Formula; Space group; Case; Theory; Remark; Result; expt.
TiGe3O8; P-4m2; -; DFT-r2SCAN; -; highest zone-centre vibration of the computed cell 1098 cm⁻¹; -
SnSi3O8; P2/m; -; DFT-r2SCAN; -; "lattice constant a 4.301 Å; lattice constant b 2.804 Å; lattice constant c 8.745 Å; density 5.212 g/cm³; mean distance to the nearest neighbour 1.806 Å; β of the conventional cell 90.33 °"; -
K2Li3I5; #12; +1.8% shear strain between [001] and [010]; DFT-PBEsol; -; lowest optical phonon at the zone centre (negative if imaginary) 34.85 cm⁻¹; -
CsI2; C2/m; -1% biaxial strain in the (100) plane; DFT-r2SCAN; -; static dielectric constant 11.2; -
InAl3Sb4; #215; at 1 GPa; DFT-PBEsol; without LO-TO splitting; highest zone-center phonon frequency 327 cm⁻¹; -
Mo3S2SeTe3; #8; -; rVV10; -; volume 22.9 Å³ per atom; -
Zr6Ti4CuAg; #139; -; DFT-r2SCAN; -; formation energy 0.01 eV per atom; -
NbMo2AlC2; P63/mmc; -; DFT-HSE06; doubtful: it includes the strain energy of another functional's geometry; formation energy -0.36 eV per atom; -
Fe2Al3Ga; C2; +0.5% biaxial strain in the (001) plane; DFT (LDA); -; theoretical band gap 0.16 eV; -
AgCu2AsTe4; #121; -1.6% biaxial strain in the (001) plane; DFT-r2SCAN; -; volume 27.7 Å³ per atom; -
Pd3Zn; #221; +1.5% biaxial strain in the (001) plane, other dimensions held; HSE12; -; "density of states within about 0.2 eV of the Fermi level 0.663 states/eV per atom; mean Fermi velocity 4.965 10⁵ m/s; energy relative to the unstrained cell 5.033 meV/atom; mean in-plane stress, positive in tension 3.842 GPa"; -
alpha-PbO2-type SnO2; #60; -; MACE-MPA-0 (machine-learned potential); -; volume 12.3 Å³ per atom; SnO2 (P42/mnm): volume 11.91 Å³/atom (diffraction)
TiNbVW; #216; -; HSEsol+SOC; -; "density of states within about 0.2 eV of the Fermi level 1.258 states/eV per atom; mean Fermi velocity 4.655 10⁵ m/s"; -
Al2PSb; R3m; at 3 GPa; DFT-r2SCAN; -; change in volume -3.957 %; -
Mg3Zn2Se5; #119; -; DFT-HSE06; -; theoretical band gap 3.00 eV; -
Co2AlSi2; #164; +2% biaxial strain in the (0001) plane; PET-OMat-S (machine-learned potential); -; "energy relative to the unstrained cell 9.481 meV/atom; mean in-plane stress, positive in tension 5.852 GPa"; -
CdNi2Si2; #139; -; DFT-HSE06; -; density of states within about 0.2 eV of the Fermi level 0.376 states/eV per atom; -
Nb2GaC; #166; -; AM05; doubtful: it includes the strain energy of another functional's geometry; energy relative to the R3m structure 78.04 meV/atom; -
Ba2SrCa3As6; #155; -; DFT (LDA); -; theoretical band gap 0.00 eV; -
Ba2PbSrO4; Cmmm; -; DFT-r2SCAN; -; formation energy -2.37 eV per atom; -
MgInGa4S8; #216; -; MACE-MPA-0 (machine-learned potential); -; "shear modulus (Hill average) 24.37 GPa; Young's modulus (Hill average) 65.90 GPa; elastic constant C11 88.33 GPa; elastic constant C12 66.97 GPa; elastic constant C44 41.92 GPa; Poisson's ratio (Hill average) 0.352"; -
LiBaInSb2; #119; -; PET-OMat-S (machine-learned potential); -; volume 30.8 Å³ per atom; -
Au4SnGe3As4; #1; -; B1WC; -; theoretical band gap 0.56 eV; -
anatase TiO2; #141; -0.75% uniaxial strain along [100]; HLE17; -; theoretical smallest direct gap 2.503 eV; unstrained TiO2 (anatase, I41/amd): smallest direct gap 3.5 eV
In3P2As; #156; -; DFT-HSE06; -; theoretical smallest direct gap 1.016 eV; -
IrNi5; #65; -2.25% biaxial strain in the (010) plane, other dimensions held; BEEF-vdW; -; net magnetic moment 0.58 μB per atom; -
Zr2Zn3Ga; Pmm2; -; DFT-HSE06; -; volume 17.3 Å³ per atom; -
Ag10PtAu; #69; +3% biaxial strain in the (100) plane, other dimensions held; r2SCAN+SOC; -; density of states within about 0.4 eV of the Fermi level 0.284 states/eV per atom; -
MnPt5; #65; -; DFT-r2SCAN; -; "lattice constant a 3.903 Å; lattice constant b 11.85 Å; lattice constant c 3.917 Å; density 18.89 g/cm³; mean distance to the nearest neighbour 2.740 Å; shortest distance from Mn to its first shell of neighbours 2.726 Å"; -
zircon-type ScVO4; I41/amd; -; DFT-r2SCAN; -; lowest optical phonon at the zone centre (negative if imaginary) 104.5 cm⁻¹; -
Sn2Cd2SSe3; #160; on the lattice of Sn2Ge2SSe3; DFT-PBEsol; doubtful: it relaxed to a cell whose proportions differ from the given one's by over 8%; lowest optical phonon at the zone centre (negative if imaginary) 49.17 cm⁻¹; -
Mg2Cu3Bi; #166; -; vdW-DF-cx; -; formation energy 0.02 eV per atom; -